DFT results

MACE-MPA-0 (machine-learned potential) predicts that HfTi3Al2 (space group P-3m1) has an enthalpy of formation of -0.32 eV per atom.

r2SCAN+SOC predicts that Cd3Zn2Sn (space group P4/mmm) has an average volume per atom of 20.4 Å³ per atom.

PET-OMat-S (machine-learned potential) predicts that Zr4PdAu (space group P4/mmm) has an incompressibility of 114 GPa.

optB88-vdW gives Cs2K2Mg4SbAs3 (space group I4mm) (+1.5% biaxial strain in the (001) plane, other dimensions held) a theoretical direct gap E_g,dir of 0.978 eV.

DFT-PBEsol gives MgPb4Se3S2 (space group Immm) (remark: doubtful: the gap is so narrow that the bands may be inverted) an average electron effective mass of 0.18 m_e.

DFT (r2SCAN) predicts that FrRb2H3 (space group P-3m1) has a ⟨ε_∞⟩ of 2.847, a n_∞ (orientational average) of 1.687 and a birefringence n_∥ − n_⊥ relative to the optic axis of -0.002.

hybrid DFT (HSE06) predicts that MnP-type nickel monosilicide (space group Pnma) (+1.5% biaxial strain in the (001) plane) has an average volume per atom of 12.0 Å³ per atom. Experimentally, unstrained NiSi (Pnma) has a volume of 12.15 Å³/atom (diffraction).

B1WC predicts that Rb2HfBr6 (space group I4/m) has a theoretical VBM–CBM gap of 4.33 eV.